Computed values

Q: What does hybrid DFT (HSE06) give for In₂Al₃P₄Sb (R3m) (under biaxial strain of +2% in the (112̄0) plane)?
A: The calculated smallest direct gap is 0.915 eV, the energy relative to the unstrained cell is 8.937 meV/atom and the mean in-plane stress, positive in tension is 2.905 GPa.

Q: What does LDA+SOC give for Hg4SSeTe2 (I-42m) (+2.4% uniaxial strain along [110]) (remark: doubtful: the gap is so narrow that the bands may be crossed or inverted)?
A: The calculated smallest direct gap is 0.042 eV.

Task: estimate the hybrid DFT (HSE06) result for RbBaCO₃F (P6̄m2).
Answer: calculated smallest direct gap 5.680 eV

Task: estimate the evGW0@r²SCAN result for AgP₂ (P2₁/c) (under biaxial strain of -1% in the (100) plane).
Answer: calculated smallest direct gap 1.131 eV

Q: What does DFT (LDA) give for ScGaAlN₃ (I4mm) (pressure: 2.5 GPa)?
A: The calculated smallest direct gap is 0.635 eV.

Q: What does hybrid DFT (HSE06) give for CsRbH2S2 (Pm) (+0.75% biaxial strain in the (100) plane)?
A: The calculated smallest direct gap is 4.120 eV.

Q: What does sX-LDA give for Al₇P₄As₃ (R3m)?
A: The calculated smallest direct gap is 2.656 eV.

Q: What does HISS+SOC give for LaLuO3 (P63/mmc)?
A: The calculated smallest direct gap is 5.553 eV.
In the lab, LaLuO3 (Pnma) shows an optical gap of 5.6 eV (at an unstated temperature, on a single crystal).